Calculated properties

Compound  Symmetry  System  Functional  Remark  Theoretical VBM–CBM gap [eV]  measured
MgSnO$_2$  -  two-dimensional structure  DFT (PBEsol)  -  2.5  -
In3GaSe3S  -  sheet  DFT (PBEsol)  -  1.7  -
rutile hafnium oxide  P4$_2$/mnm  (001) surface, slab thickness = 9.6 Å  DFT (PBE)  -  4.0  bulk HfO2 (amorphous): band gap = 5.7 eV (electron energy loss spectroscopy)
AlBN$_2$  P3m1  -  HSE06@PBE  -  5.5  -
Cu2ZnPbS4  I-4  (100) surface, 8.3 Å film  revPBE+D3(BJ)  -  0.0  -
BiAgOCl$_2$  Cmcm  two-dimensional structure, number of layers: 1  r2SCAN+rVV10  -  1.3  -
Pb$_2$Sn$_2$Se$_3$S  I4/mmm  -  DFT (PBE)  -  0.0  -
MoWSi$_4$  Imma  (110) surface, slab thickness = 7.8 Å  DFT (PBEsol)  -  0.0  -
Ga$_2$AlInAs$_4$  P$\bar{4}$2m  -  DFT-LDA  -  0.4  -
wurtzite BeTe  P63mc  -  hybrid DFT (HSE06)  -  2.9  BeTe (F-43m): band gap = 2.8 eV
alpha-SnSe  Pnma  sheet, 3 layers  HSE06@PBE  -  1.2  SnSe (alpha phase monolayer, staggered black-phosphorus type, Pnma): band gap = 2.12 eV (monolayer, film, 4.2 K, scanning tunneling spectroscopy)
BiSb3Se3Te3  Pm  sheet, 3 layers  r2SCAN+D3(BJ)  -  0.2  -
Al$_2$GaScP$_4$  P4/mmm  (110) surface, slab thickness = 5.2 Å  WC  -  0.0  -
AsPS$_3$  P2$_1$/c  two-dimensional structure, number of layers: 1  HSE06@PBE  -  3.0  -
Ga$_5$Al$_3$Te$_2$Se$_2$S$_4$  -  two-dimensional structure  RPBE  -  1.8  -
C14 Cr$_2$Ta  -  (10$\bar{1}$0) surface, slab thickness = 12.6 Å  DFT (PBEsol)  doubtful  0.0  -
PtTiSi  Pnma  (010) surface, slab thickness = 7.6 Å  PW91  -  0.0  -
wurtzite cadmium oxide  -  (11$\bar{2}$0) surface, slab thickness = 5.5 Å  DFT-LDA  -  0.8  bulk CdO (phase not stated): optical gap = 2.1 eV (table mostly from optical gaps)
AlGaInP$_3$  Cm  (010) surface, slab thickness = 4.0 Å  HSE06@PBE  -  2.8  -
Ta2O5  Cmmm  (110) surface, 14.9 Å film  HSE06@PBE  -  4.1  bulk Ta2O5 (phase not stated): band gap = 3.85 eV (crystalline)
Sn2S3Se  Cm  sheet, 2 layers  HSE06@PBE  -  1.8  -
W$_2$S$_3$Se  P2/m  two-dimensional structure, 2L  rev-vdW-DF2  -  1.3  -
GaAl4Sb5  Imm2  (100) surface, 4.3 Å film  DFT (r2SCAN)  -  1.7  Al0.8Ga0.2Sb (alloy, F-43m): band gap = 1.49 eV (300 K, cast ingot, p-type 8.6e17 to 2.8e18 cm-3, optical)
lead bromide  P3m1  two-dimensional structure, number of layers: 1  HSE06@PBE  -  3.6  bulk PbBr2 (Pnma): band gap = 4.1 eV (8 K, two-photon excitation spectroscopy)
NbTaLi$_2$O$_6$  R3  -  DFT (PBE)  -  3.5  -
Ti4Co4Sb3As  P-43m  -  DFT (PBEsol)  -  1.1  -
Ru$_2$CaPbO$_6$  I$\bar{4}$2m  -  DFT-LDA  -  0.0  -
cotunnite-type calcium fluoride  -  -  PBE0@PBE  -  10.9  CaF2 (Fm-3m): band gap = 12.0 eV (approximate value)
ilmenite sodium antimonate  -  -  PBE0@PBE  -  5.0  band gap = 3.6 eV (ilmenite)
InGaSc2O6  R3  -  DFT (PBE)  -  3.1  -
4H-silicon carbide  P6$_3$mc  -  AM05  -  2.1  band gap = 3.26 eV (4H, indirect)
Al$_2$Ga$_2$P$_3$As  Cm  (010) surface, slab thickness = 5.9 Å  DFT (r2SCAN)  -  0.7  -